Computed values

SrZnO₂ (strontium zincate) in R3̄m
functional: AM05
directionally averaged hole effective mass (harmonic mean): 1.361 m₀

Ru₃Cr in Pm3̄m
functional: RPA@PBEsol
remark: doubtful: it includes the strain energy of another functional's geometry
ΔHf: 0.07 eV per atom

Ta2WVS8 in Imm2
functional: r2SCAN+D3(BJ)
ΔHf: -1.12 eV per atom

CuAg₂SiSe₄ in I4̄2m
functional: SevenNet-0 (machine-learned potential)
ΔHf: -0.24 eV per atom

Ag3AuS2 in R32
functional: MACE-MPA-0 (machine-learned potential)
C44: 0.98 GPa
VRH Poisson's ratio: 0.462

UCu2P2O10 in C2/m, +3% biaxial strain in the (010) plane
functional: DFT-PBEsol
maximum local spin moment: 0.609 μB
strain energy: 9.538 meV atom⁻¹
mean in-plane stress σ∥ (positive = tensile): 3.792 GPa

FeVAs₂ in Pmc2₁
functional: PBEsol+SOC
N(E) within ~0.2 eV of EF: 0.939 states/eV per atom
maximum local spin moment: 1.529 μB
magnitude of the largest atomic orbital magnetic moment: 0.051 μB

Co7Sn3 in C2/m
functional: DFT-PBEsol
average distance from the Co site to its 12 nearest neighbors: 2.632 Å

FeGe₂ (iron digermanide) in P4/mmm, ISPIN = 1
functional: DFT-HSE06
computed E_gap: 0.00 eV
expt.: FeGe2 (I4/mcm): band gap = 0 eV (metallic, no gap)

TiNbMo5 in Fmm2, -1% uniaxial strain along [010]
functional: DFT-PBEsol
volume per atom: 15.6 Å³/atom

HfAc₂N₂O₂ in I4/mmm
functional: mBEEF
volume per atom: 16.2 Å³/atom

GaTi₃C in Pm3̄m
functional: PET-OMat-S (machine-learned potential)
longitudinal wave speed cL in a polycrystal: 7.129 km/s
polycrystalline transverse sound velocity: 4.065 km/s
θD from the mean sound velocity: 552.6 K

Ca2H3Br in P-3m1, +0.8% uniaxial strain along [0001]
functional: PET-OMat-S (machine-learned potential)
volume per atom: 15.4 Å³/atom

delta-oxovanadium(V) phosphate
functional: GW (G0W0@r2SCAN)
computed E_gap: 3.98 eV

C₄F₆ in R3̄m, +3% biaxial strain in (0001), no Poisson relaxation
functional: DFT (LDA)
computed E_gap: 6.07 eV

Ge₂Bi₂Se₅ in Cm
functional: HSE12
computed minimum direct band gap: 0.880 eV

TiWSi₂C₄ in P3m1, ordered, space group P3m1, 10% unlike pairs
functional: DFT-HSE06
remark: doubtful: it includes the strain energy of another functional's geometry
ΔHf: 0.03 eV per atom

BiTaLi₆O₈ in Fmm2, -1% strain applied along the [010] axis
functional: r2SCAN+SOC
remark: doubtful
directionally averaged hole effective mass (harmonic mean): 2.674 m₀

CBr₂Se₄ in Pna2₁, external pressure of 1.5 GPa
functional: r2SCAN+D3(BJ)
lowest zone-center optical phonon frequency (negative if imaginary): 21.13 1/cm

Zn₂Sc₂O₅ in P3̄m1
functional: DFT (LDA)
directionally averaged hole effective mass (harmonic mean): 1.232 m₀

BaV3O8 in C2/m
functional: DFT-PBEsol
N(E) within ~0.4 eV of EF: 0.308 states/eV per atom
spin polarization P close to the Fermi level: 77.54 %
maximum local spin moment: 0.805 μB

C₆H₁₂N₂O₄ in P1̄
functional: r2SCAN+rVV10
remark: doubtful: it includes the strain energy of another functional's geometry
ΔHf: -0.53 eV per atom

Sn₂ZnMgP₄O₁₆ in C2/m, +3% (001) biaxial strain
functional: OFR2
computed minimum direct band gap: 2.857 eV

TlInF2 in Amm2
functional: optB88-vdW
electron effective mass m*: 0.46 m₀

Al₃InAsSb₃ in Pmm2
functional: DFT-PBEsol
polycrystalline transverse sound velocity: 2.461 km/s
θD from the mean sound velocity: 266.3 K

CuAlCo₅ in I4mm
functional: DFT-HSE06
N(E) within ~0.2 eV of EF: 0.357 states/eV per atom
spin polarization P close to the Fermi level: -42.92 %
maximum local spin moment: 2.003 μB

C₂N₂Te in Cmce
functional: HLE16
directionally averaged hole effective mass (harmonic mean): 1.813 m₀

C₆H₁₅Cl₃CuN₂O in Pna2₁, external pressure of 1 GPa
functional: r2SCAN+D3(BJ)
volume per atom: 9.0 Å³/atom
expt.: C6H15Cl3CuN2O (Pna21) at ambient pressure: volume = 9.76 Å³/atom (93 K, diffraction)

Mn3Sn2S2 in R-3m
functional: SCAN
remark: doubtful: it relaxed to a cell whose proportions differ from the given one's by over 8%
magnetization M: 1.43 Bohr magnetons per atom

B₂PAs in I4̄2d
functional: DFT-r2SCAN
electron effective mass m*: 0.30 m₀

Pd₄MnFe₅ in Cmmm
functional: DFT-PBEsol
ρ: 9.674 g/cm^3
average distance from each atom to its closest neighbor: 2.621 Å
a: 3.672 Å
b-axis lattice constant: 18.86 Å
c-axis lattice parameter: 3.768 Å
average distance from the Mn site to its 12 nearest neighbors: 2.633 Å

Ni₃Pt₂Co₂ in R3̄m
functional: PET-OMat-S (machine-learned potential)
volume per atom: 12.5 Å³/atom